Within r2SCAN+D3(BJ)-ATM, C6FCl2N3O6 (C2) (at 1.5 GPa) is found to have a volume of 13.1 Å³/atom.
Nb₃V₅Ag (Imm2) was studied in DFT (r2SCAN), where its volume equals 15.4 Å³/atom.
Within hybrid DFT (HSE06), wurtzite-stannite Cu₂ZnSnS₄ (biaxial ε_∥ = -2.4%, (010) plane) is found to have a volume of 19.6 Å³/atom. When unstrained Cu2ZnSnS4 (I-4) is measured, the volume is 20.02 Å³/atom (293 K, diffraction).
BaIrPb (P4/nmm) (at 6 GPa) was studied in DFT (r2SCAN), where its volume equals 26.4 Å³/atom.
Within BEEF-vdW, HfTiN (P4/nmm) is found to have a volume of 13.8 Å³/atom.
body-centered cubic Al was studied in OFR2, where its volume equals 16.2 Å³/atom. As measured, Al (Fm-3m) has a volume of 16.41 Å³/atom (diffraction).
TiW2Mo4Al (R3m) (-1% uniaxial strain along [0001]) was studied in DFT (r2SCAN), where its volume equals 15.5 Å³/atom.
YIn₃B₄O₁₂ (R32) (16 GPa) was studied in DFT (PBEsol), where its volume equals 10.3 Å³/atom.
Within DFT (LDA), C40 TiSi₂ (P6₂22) (4.5 GPa) is found to have a volume of 13.2 Å³/atom. Measurements on TiSi2 (Fddd) at ambient pressure find a volume of 14.14 Å³/atom (diffraction).
Fe₂Li₆CuAg (Cm) was studied in DFT (r2SCAN), where its volume equals 14.9 Å³/atom.
C₆H₁₀Se₆ (C2) (6 GPa) was studied in HSE06+D3(BJ), where its volume equals 11.2 Å³/atom.
Within DFT (r2SCAN), CdHg2ZnTe4 (I-4) is found to have a volume of 33.6 Å³/atom.
Within DFT (LDA), Ta₄C₃P (R3̄m) is found to have a volume of 12.0 Å³/atom.
Mo₁₆AgAu (C2/m) (ε_[100] = +0.8%, uniaxial) was studied in PET-MAD-S 1.6 (machine-learned potential), where its volume equals 16.1 Å³/atom.
Within PET-OMat-S (machine-learned potential), Ga₃AlBSb₅ (R3m) (biaxial ε_∥ = +2%, (0001) plane) is found to have a volume of 28.5 Å³/atom.
BaSrHf₂O₆ (P4/mmm) was studied in r2SCAN+rVV10, where its volume equals 14.0 Å³/atom.
Within DFT (PBE), CsRbCoAs₂ (Cmcm) is found to have a volume of 32.4 Å³/atom.
Within PET-OMAD-S (machine-learned potential), W₅Mo₄ (I4/mmm) is found to have a volume of 15.5 Å³/atom.
Mn3Ge (Pm-3m) (-1.5% uniaxial strain along [001]) was studied in WC, where its volume equals 11.7 Å³/atom.
Within r2SCAN+D3(BJ), GaS (Cmcm) is found to have a volume of 21.5 Å³/atom. Experimentally, GaS (P63/mmc) has a volume of 21.57 Å³/atom (diffraction).
ordered W₀.₂₅Mo₀.₇₅N (C2/m) (ε_[001] = +1%, uniaxial) was studied in SevenNet-0 (machine-learned potential), where its volume equals 10.3 Å³/atom.
Within rigid-ion Morse (force field), GeSiO4 (I41md) (-3% biaxial strain in the (001) plane) is found to have a volume of 8.6 Å³/atom.
Within r2SCAN+D4, Cu2Ag7 (P-31m) (at 12 GPa) is found to have a volume of 14.6 Å³/atom.
Ta₅C₃P₂ (R3̄m) was studied in DFT (r2SCAN), where its volume equals 12.9 Å³/atom.